Calculated properties

PBEsol+DMFT run on Ni-Sn compound Ni7Sn (space group P-6m2), ε_biax = -2.4% in the (0001) plane finished: largest lasting moment of a d shell in the paramagnet = 0.304 μB, largest instantaneous moment of a d shell = 1.040 μB, mass enhancement of the quasiparticles = 2.001
TM run on tungsten titanium tantalum oxide (WTiTa2O8) (space group Cm) (remark: doubtful: it includes the strain energy of another functional's geometry) finished: energy of formation = -2.53 eV per atom
HLE17 run on CaSbO3 (space group R-3), at the lattice parameters of CaBiO3 (remark: doubtful) finished: hole mass (harmonic mean over directions) = 1.825 m_e
DFT-PBEsol run on V-Ru-Co compound V6RuCo (space group Pm-3), +0.5% uniaxial deformation along [001] finished: volume = 12.7 Å³ per atom
sX-LDA run on copper bismuth tungsten oxide (CuBiW2O8) (space group P1), under an applied pressure of 10 GPa finished: calculated band gap = 1.36 eV [experiment: CuBiW2O8 (P1) at ambient pressure: band gap = 1.8 eV (powder, UV-visible absorption)]
DFT (LDA) run on Nb-Zn-Co compound NbZn2Co (space group P4/mmm) finished: density of states within about 0.2 eV of the Fermi level = 0.800 states/eV per atom, mean Fermi velocity = 3.833 10⁵ m/s
DFT-r2SCAN run on K2ZnCl2Br2 (space group I4/mmm) finished: density = 3.142 g/cm³, mean distance to the nearest neighbour = 2.743 Å, lattice constant a = 4.945 Å, lattice constant c = 16.18 Å, mean distance from the Zn site to its 6 nearest neighbours = 2.512 Å
GW (G0W0@HSE06) run on Be4Zn2Se5Te (space group P3m1), ε_biax = +0.5% in the (0001) plane finished: calculated band gap = 3.48 eV